the chromium cobalt platinum nitride CrCo2PtN (P4/mmm, No. 123) was studied in HSE (remark: doubtful: it includes the strain energy of another functional's geometry), where its formation enthalpy equals -0.22 eV per atom.
the yttrium platinum oxide Y2Pt2O5 (P4_2/m, No. 84) was studied in GGA-PBEsol, where its Hill-averaged shear modulus GH equals 51.35 GPa, its Young's modulus (Voigt–Reuss–Hill average) equals 139.4 GPa, its stiffness matrix element C11 equals 228.7 GPa, its stiffness matrix element C12 equals 111.0 GPa and its stiffness matrix element C13 equals 122.1 GPa.
Within r2SCAN-L, the barium iron rhodium oxide BaFeRhO6 (P312, No. 149) (pressurized to 1.5 GPa) (remark: doubtful) is found to have a magnetization M of 0.11 μ_B/atom.
Within r²SCAN, the scandium mercury antimonide Sc2Hg3Sb4 (P-43m, No. 215) (+3.6% strain along the [110] axis, no transverse cell relaxation) is found to have an average nearest-neighbor distance ⟨dNN⟩ of 2.882 Å, a shortest Sc–X distance (X in the first shell) of 2.884 Å and a longest center-to-vertex distance in the Sc coordination polyhedron of 2.904 Å.
Within HSE, the strontium manganese tungsten oxide Sr2MnWO6 (P2_1/c, No. 14) (under biaxial strain of +0.8% in the (100) plane) (remark: not the ground state) is found to have a length of lattice vector a of 5.655 Å, a unit-cell parameter b of 5.737 Å, a cell length c of 9.881 Å, a mass per unit volume of 6.495 g/cc, an average nearest-neighbor distance ⟨dNN⟩ of 2.063 Å and a shortest W–X distance (X in the first shell) of 1.916 Å. Experimentally, Sr2MnWO6 (P21/c) has a = 5.68, b = 5.672 Å (295 K, neutron powder diffraction, on the paper's own axes). Experimentally, unstrained Sr2MnWO6 (cubic, (NH4)3FeF6 type, Fm-3m) has a density of 6.59 g/cm³ (calculated from lattice constant).
Within r²SCAN, ordered TiTa0.5Nb0.5NiAl5 (I4/mmm, No. 139) is found to have a magnetization M of 0.17 μ_B/atom.
Within LDA, BeMg5SSe5 (R3, No. 146) is found to have a calculated smallest valence-to-conduction band gap at the same k-point of 2.652 eV.
Within r2SCAN+D3(BJ), W4Se5Te3 (P3m1) (+1% biaxial strain in the (0001) plane) is found to have a length of lattice vector a of 3.418 Å, a cell length c of 26.82 Å, a mass per unit volume of 9.257 g/cc, an average nearest-neighbor distance ⟨dNN⟩ of 2.590 Å, a shortest W–X distance (X in the first shell) of 2.546 Å and a longest center-to-vertex distance in the W coordination polyhedron of 2.710 Å.
Within GGA-PBEsol, the titanium gallium sulfide Ti6Ga2S (Fm-3m, No. 225) (remark: doubtful: the gap is so narrow that the bands may be crossed or inverted) is found to have a calculated smallest valence-to-conduction band gap at the same k-point of 0.173 eV.
Within r2SCAN+D3(BJ), C3H3N7S3 (P-1, No. 2) (pressurized to 3 GPa) (remark: doubtful) is found to have a directionally averaged hole effective mass (harmonic mean) of 2.151 m₀.
Within r2SCAN+D3(BJ), bromoform (CHBr3) (P63) (remark: without LO-TO splitting) is found to have a highest Γ-point phonon frequency of 3157 cm⁻¹.
Within r2SCAN+rVV10, Cu6GaSb (Pmm2) (+4.5% shear strain between [001] and [100]) is found to have a calculated VBM–CBM gap of 0.00 eV.
Within r²SCAN, CuAcTeO6 (P312, No. 149) is found to have a magnetization M of 0.22 μ_B/atom.
IrCo2CuGa4 intermetallic (R-3m, No. 166) was studied in GGA-PBEsol, where its stiffness matrix element C33 equals 320.6 GPa, its stiffness matrix element C44 equals 23.10 GPa, its Poisson's ratio from the Hill-averaged bulk and shear moduli equals 0.422, its longitudinal acoustic velocity (polycrystalline average) equals 4.601 km/s, its polycrystalline transverse sound velocity equals 1.690 km/s and its Debye temperature from elastic wave velocities equals 246.4 K.
Within vdW-DF2, C6H8N2O2 (P2_1/c, No. 14) is found to have a calculated smallest valence-to-conduction band gap at the same k-point of 2.244 eV.
the hafnium carbide Hf2C (P-3m1, No. 164) was studied in HSE, where its stiffness matrix element C44 equals 6.72 GPa.
Within r²SCAN, double perovskite barium manganese tungstate (remark: not the ground state) is found to have a calculated VBM–CBM gap of 0.95 eV.
Within SevenNet-l3i5 (machine-learned potential), wolframite-type nickel(II) molybdate (P2/c, No. 13) (under biaxial strain of -3% in the (001) plane) is found to have a strain energy of 12.99 meV per atom and a mean in-plane stress (negative in compression) of -6.492 GPa.
Within HSE, the rubidium lithium rhodium oxide Rb2Li2RhO4 (C2/m, No. 12) is found to have a largest single-site spin moment (m_max) of 0.622 Bohr magnetons.
Within r²SCAN, FeCaSrBeO6 (F-43m, No. 216) is found to have a density of states N(E) averaged over approximately EF ± 0.2 eV of 0.302 states/eV per atom, a spin polarisation near the Fermi level of -99.97 % and a largest single-site spin moment (m_max) of 2.336 Bohr magnetons.
the lithium palladium bromide Li2PdBr6 (R-3, No. 148) was studied in rev-vdW-DF2, where its directionally averaged hole effective mass (harmonic mean) equals 0.944 m₀, its Hill-averaged shear modulus GH equals 9.69 GPa, its Young's modulus (Voigt–Reuss–Hill average) equals 24.61 GPa, its stiffness matrix element C11 equals 42.41 GPa and its stiffness matrix element C12 equals 11.18 GPa.
Within GGA-PBEsol, A15 wolfram (under uniaxial strain of +2% in the [111] direction) is found to have a strain energy of 5.451 meV per atom and a uniaxial tensile stress (negative in compression) of 5.676 GPa.
Within HSE, Sc2RhCu intermetallic (Fm-3m, No. 225) is found to have a density of states N(E) averaged over approximately EF ± 0.2 eV of 0.514 states/eV per atom, an avg. Fermi velocity vF of 6.400 10⁵ m/s, a Hill-averaged shear modulus GH of 41.14 GPa, a Young's modulus (Voigt–Reuss–Hill average) of 110.5 GPa, a stiffness matrix element C11 of 166.7 GPa and a stiffness matrix element C12 of 92.33 GPa.
Within r²SCAN, Cu4AgSn intermetallic (C2, No. 5) is found to have an average volume per atom of 14.2 Å³/atom.